Simulation summary

- thortveitite-type Tm2Si2O7: HSE06 (remark: not the ground state) theoretical band gap 5.72 eV
- PtPd8As2 (space group C2/m), (110) surface, 11.5 Å film: HSE06 theoretical band gap 0.00 eV
- SrAl (space group R-3m): LDA theoretical band gap 0.00 eV
- In5P4Sb, (010)-oriented slab, parent-cubic {110} orientation, thickness of about 11 Å, with replacement of the outermost phosphorus by arsenic: HSEsol theoretical band gap 0.93 eV
- LaScCu4 (space group P6/mmm), (10-10)-oriented surface, film thickness 7.3 Å: rev-vdW-DF2 theoretical band gap 0.00 eV
- Hf2Ta3VC6 (space group C2/m): PBEsol theoretical band gap 0.00 eV
- AcOBr (space group P4/nmm): LDA theoretical band gap 4.07 eV
- Mg4Ni3Cu (space group C2/m): HSE12 theoretical band gap 0.00 eV
- PtTeSe4 (space group P-1), two-dimensional (2D) nanosheet, N = 3 layers: r2SCAN+D3(BJ) theoretical band gap 0.36 eV
- LaY6LuSi8 (space group Cm): r2SCAN+rVV10 theoretical band gap 0.00 eV
- LuCuSrSe3 (space group Cmcm): HSE06 theoretical band gap 1.87 eV
- BiRhO3 (space group Pnma), (001)-oriented surface, film thickness 5.3 Å: HSE06 theoretical band gap 1.76 eV [expt.: bulk BiRhO3 (Pnma): band gap 1.3 eV (powder, diffuse reflectance)]
- La2Te3 (space group Fddd): HSE06 theoretical band gap 1.75 eV [expt.: La2Te3 (I-43d): band gap 1.4 eV]
- MgPSe3 (space group R-3), sheet, 1 layer: MVS theoretical band gap 2.81 eV
- PtAg3 (space group R-3m), (11-20)-oriented surface, film thickness 4.2 Å: PBEsol theoretical band gap 0.00 eV
- Sc8InS4 (space group I4/m): MVS theoretical band gap 0.00 eV